First-principles data

| formula | space group | system | theory | result | experiment |
|---|---|---|---|---|---|
| monoclinic zirconium trisulphide | P2$_1$/m | - | DFT-r2SCAN | binding energy per atom relative to free atoms 5.06 eV/atom | - |
| huebnerite manganese(II) tungstate | - | - | PBE0 | incompressibility 135 GPa | bulk modulus 131 GPa (single crystal, high-pressure single-crystal diffraction of Macavei and Schulz) |
| orthorhombic AgRb$_2$S$_4$V | Fddd | on the r2SCAN+rVV10 structure | an optimally tuned hybrid with spin-orbit coupling | calculated E$_g$^dir 3.30 eV | - |
| theta-triiron carbide | - | - | HSE06+D3 | heat of formation 0.21 eV/atom | formation enthalpy 21 kJ/mol, or 0.0544 eV/atom (cementite) |
| post-perovskite CaO$_3$Pt | - | - | optB88-vdW | elastic stiffness coefficient c$_{33}$ 309 GPa; elastic stiffness coefficient c$_{44}$ 67.3 GPa; elastic stiffness coefficient c$_{66}$ 85.3 GPa | - |
| monoclinic tungsten(IV) chloride | C2/m | - | RPBE | calculated E$_g$^dir 0.43 eV | - |
| Cu2O(SO4) | C2/m | - | HSE06+D3 | atomic volume 11.7 Å³ per atom | volume 11.94 Å³/atom (diffraction) |
| monoclinic orthophosphoric acid | P2$_1$/c | - | MACE-MPA-0 (a learned potential that was trained on PBE), at its own relaxed structure and not DFT's | heat of formation -1.49 eV/atom | formation enthalpy -1284.4 kJ/mol (298 K) |
| α-strontium orthophosphate | - | - | vdW-DF-cx | heat of formation -3.04 eV/atom | formation enthalpy -980 kcal/mol (298 K) |
| tetragonal zinc tin antimonide | I$\bar{4}$2d | on the r2SCAN+rVV10 structure | r²SCAN+rVV10 with independent particles and HSE06's gap, where absorption reaches 1 per μm | calculated opt. band gap 0.66 eV | band gap 0.4 eV |
| TiBr2 | P-3m1 | - | rev-vdW-DF2 | spin moment per Ti atom 1.26 μ_B | - |
| wolframite-type MgWO4 | P2/c | - | LAK | heat of formation -2.73 eV/atom | formation enthalpy -366.3 kcal/mol (298 K) |
| HoIr | Pm-3m | - | AM05 | heat of formation -0.77 eV/atom | formation enthalpy -161 kJ/mol (298 K, high temperature calorimetry) |
| α-beryllium sulphate | - | - | revPBE+D3 | cell parameter a 4.440 Å; c lattice constant 6.986 Å | a = 4.493, c = 6.894 Å (tetragonal) |
| EuPO4 | P21/c | - | r²SCAN+D3 | shear modulus (isotropic average) 62.0 GPa; isotropic modulus of elasticity E 159 GPa; Poisson's ratio of a randomly oriented polycrystal 0.282; elastic stiffness coefficient c$_{11}$ 254 GPa; elastic stiffness coefficient c$_{12}$ 65.5 GPa; elastic stiffness coefficient c$_{13}$ 70.7 GPa | shear modulus 63 GPa (monazite), Young's modulus 162 GPa (monazite) |
| ErCl3 | C2/m | - | DFT-r2SCAN | cell parameter a 6.818 Å; unit-cell parameter b 11.778 Å; c lattice constant 6.573 Å | - |